Computed values

At the PBEsol level, ZnBeSeTe in P3m1, #156 (+1.5% biaxial strain in the (0001) plane) shows a mean atomic volume of 22.7 Å³/atom.

At the vdW-DF-cx level, B2 GaRu shows a mean atomic volume of 13.4 Å³/atom. Experiment gives it a volume of 13.64 Å³/atom (diffraction).

According to CHGNet 0.3.0 (machine-learned potential), Al2GaN3 in I4/mmm, #139 (-2.25% biaxial strain in the (100) plane) has a mean atomic volume of 8.7 Å³/atom.

At the r²SCAN level, TiB in Pnma shows a mean atomic volume of 10.6 Å³/atom. In experiments on it, the volume is 10.67 Å³/atom (diffraction).

According to r²SCAN, rock-salt HfN in Fm-3m has a mean atomic volume of 11.6 Å³/atom. Experiment gives it a volume of 11.53 Å³/atom (diffraction).

At the PBEsol level, zinc-blende ZnS in F-43m, #216 (+2.4% biaxial strain in the (001) plane) shows a mean atomic volume of 19.5 Å³/atom. In the lab, unstrained ZnS (F-43m) shows a volume of 20.51 Å³/atom (diffraction).

At the PET-OMat-S (machine-learned potential) level, L12 In3Y (+0.5% biaxial strain in the (001) plane) shows a mean atomic volume of 25.4 Å³/atom. In the lab, unstrained In3Y (Pm-3m) shows a volume of 24.33 Å³/atom (diffraction).

At the vdW-DF2 level, Na in Im-3m (+1% biaxial strain in the (110) plane) shows a mean atomic volume of 35.8 Å³/atom. Measurements on unstrained Na (Im-3m) find a volume of 37.98 Å³/atom (78 K, diffraction).

According to r2SCAN+rVV10, perovskite MgKF3 in Pm-3m, #221 (+1.6% biaxial strain in the (001) plane) has a mean atomic volume of 12.6 Å³/atom. Experiment gives unstrained MgKF3 (Pm-3m) a volume of 12.70 Å³/atom (diffraction).

At the AM05 level, α-Ti (at 4.5 GPa) shows a mean atomic volume of 16.3 Å³/atom. As measured, Ti (P63/mmc) at ambient pressure has a volume of 17.66 Å³/atom (diffraction).

According to r²SCAN, Al (-0.8% biaxial strain in the (111) plane) has a mean atomic volume of 15.8 Å³/atom. In the lab, unstrained Al (Fm-3m) shows a volume of 16.41 Å³/atom (diffraction).

At the WC level, zinc-blende BP in F-43m, #216 shows a mean atomic volume of 11.6 Å³/atom. Measurements on it find a volume of 11.68 Å³/atom (diffraction).